monoclinic Ag1 Cu1 O4 Sr2 (C2/m) by DFT-PBEsol (remark: doubtful) -> ⟨ε∞⟩ 13.21, orientationally averaged refractive index in the long-wavelength limit 3.635
orthorhombic Co3 Ga3 Hf2 Ni3 Zr1 (Imm2) by PET-OMat-S (machine-learned potential) -> compression modulus 155 GPa
stannite-type Cu2CdSnTe4, under uniaxial strain of +0.8% in the [001] direction by DFT-r2SCAN -> lowest ω_opt(Γ) (< 0 if imaginary) 44.37 cm-1
rhombohedral In2 S2 Se1 (R-3m) by HSE06+D3 (remark: without LO-TO splitting) -> highest-frequency Γ mode without LO–TO splitting 293 cm-1
SrIrAl4Si2 (P4/mmm) by DFT-PBEsol -> average volume per atom 18.3 Å3/atom
trigonal N4 Ru1 Ta3 (P-3m1) by optB88-vdW -> near-Fermi-level density of states (DOS, window half-width ≈ 0.2 eV) 0.538 states/eV per atom
tetragonal Bi2 Ca2 Cs1 Rb1 (P4mm) by DFT-PBEsol (remark: doubtful) -> ⟨ε∞⟩ 7.135, orientationally averaged refractive index in the long-wavelength limit 2.671
ZnLaPt (P4/nmm) by DFT-r2SCAN -> electron-phonon resistivity at 300 K 34.2 μΩ-cm
tetragonal Al3 Co2 Ni1 (P4/mmm) by mBEEF -> formation enthalpy -0.71 eV per atom
Al2CS (P-4m2) by DFT-PBEsol -> formation enthalpy -0.53 eV per atom
orthorhombic Cu5 Ga1 (Cmmm) by DFT-PBEsol -> Debye temperature derived from elastic moduli 340.8 K
NaCl-type strontium oxide by DFT-PBEsol -> average volume per atom 16.8 Å3/atom; vs measured: volume = 17.18 Å³/atom (diffraction)
trigonal F6 In1 Na1 Sr1 (P312), at 2.5 gigapascals by DFT (LDA) -> calculated electronic band gap 5.65 eV
rhombohedral O1 Zr3 (R-3c) by DFT-r2SCAN -> calculated electronic band gap 0.00 eV
A15 V3Pt (Pm-3n), +1.6% biaxial strain in the (001) plane by MEAM (force field) -> average volume per atom 14.2 Å3/atom; vs measured: unstrained V3Pt (Pm-3n): volume = 13.95 Å³/atom (diffraction)
rhombohedral Ba1 Cu1 Ga1 Zn1 (R3m) by DFT-PBEsol -> Debye temperature derived from elastic moduli 227.6 K
Al4P3Sb (R3m), -1.2% uniaxial strain along [0001] by DFT-PBEsol (remark: without LO-TO splitting) -> highest-frequency Γ mode without LO–TO splitting 444 cm-1
rhombohedral Cd2 Hf1 O6 Sn1 (R3) by rev-vdW-DF2 -> calculated min. direct gap 1.973 eV
cubic C4 Cr1 Nb3 (Pm-3m), -1% (001) biaxial strain by PET-OMat-S (machine-learned potential) -> average volume per atom 10.8 Å3/atom
GeSi2 (I41/amd) by DFT-HSE06 -> calculated electronic band gap 1.07 eV
InScGe2O7 (C2) by evGW0@r²SCAN -> calculated min. direct gap 5.437 eV
tetragonal Au1 Si1 Ta2 (P4/mmm) by OFR2 -> average volume per atom 16.0 Å3/atom
tetragonal ordered Mg0.5Zn0.5S (I-42d) by DFT-PBEsol -> ⟨ε∞⟩ 5.012, orientationally averaged refractive index in the long-wavelength limit 2.239, refractive index difference ne − no 0.017
tetragonal B1 Ca1 Ru2 Zn2 (P4/mmm) by AM05 -> near-Fermi-level density of states (DOS, window half-width ≈ 0.2 eV) 0.663 states/eV per atom
Ti2V3C4 (C2/m) by r²SCAN+D3(BJ) -> average volume per atom 10.1 Å3/atom
trigonal As3 B6 P1 Sb2 (P3m1) by DFT-PBEsol -> elastic constant C13 28.96 GPa, elastic constant C33 349.3 GPa, elastic constant C44 92.29 GPa, Poisson's ratio νH in the Hill approximation 0.159, empirical Vickers hardness estimate 17.20 GPa, speed of sound (longitudinal, polycrystalline) 7.244 km s⁻¹
monoclinic Bi1 In1 S2 (P2/c) by DFT-HSE06 -> calculated electronic band gap 0.00 eV
trigonal Al1 As1 Ga1 N1 (P3m1) by DFT-PBEsol -> ρab (phonon-limited, 300 K) 37.29 μΩ-cm, c-axis ρe-ph at 300 K 51.79 μΩ-cm, λep 0.294, electron mean free path at 300 K 13.30 nm
Hf2TaIn (P4/mmm) by DFT-PBEsol -> average volume per atom 20.3 Å3/atom
rhombohedral Cd2 O6 Sb1 Y1 (R3) by DFT-r2SCAN -> average volume per atom 13.2 Å3/atom
tetragonal Ag4 Au2 Nb1 S8 Ta1 (P-4m2) by DFT-HSE06 -> lattice constant a 8.719 Å, c lattice constant 5.911 Å, calculated density 5.010 g/cm^3, ⟨dNN⟩ 2.407 Å, minimum first-shell coordination distance d_min of S 2.324 Å, first-shell S bond distance (max.) 2.574 Å
YSbO3 (R3m) by DFT-PBEsol -> elastic constant C13 42.75 GPa, elastic constant C33 66.46 GPa, elastic constant C44 19.20 GPa, Poisson's ratio νH in the Hill approximation 0.345, speed of sound (longitudinal, polycrystalline) 4.554 km s⁻¹, polycrystalline transverse sound velocity 2.216 km s⁻¹